| crystal | space group | system | method | remark | result | lab value |
|---|---|---|---|---|---|---|
| O1-nickel dioxide | - | +3.6% shear deformation between [1-100] and [0001] | r2SCAN+D3(BJ) | - | computed direct gap E_g,dir 1.515 eV | - |
| Ca2ZnO3 | No. 71 | - | rigid-ion Morse (force field) | - | V/N 12 Å^3/atom | - |
| delafossite AgInO2 | R-3m | +1% uniaxial strain along [11-20] | r2SCANh | - | computed band-gap energy 1.5 eV | unstrained AgInO2 (α, delafossite, R-3m): band gap 1.92 eV |
| Sn2HfSiO6 | No. 146 | -1% (0001) biaxial strain | HSE | - | computed band-gap energy 2.8 eV | - |
| La2NiPtSi2 | No. 7 | - | optB88-vdW | doubtful: it includes the strain energy of another functional's geometry | formation energy from the elements -1.0 eV per atom | - |
| NaMgSb | No. 129 | - | PET-OMat-S (machine-learned potential) | - | V/N 28 Å^3/atom | volume 27.57 Å³/atom (diffraction) |
| SrPbCu4O4 | No. 119 | - | TM | doubtful: the cell isn't fully relaxed | m_e* 0.77 m₀ | - |
| tungsten dichloride dioxide | No. 26 | -1% (100) biaxial strain | M08-SO | - | computed band-gap energy 5.7 eV | unstrained WO2Cl2 (Cc): band gap 2.8 eV (UV-vis diffuse reflectance) |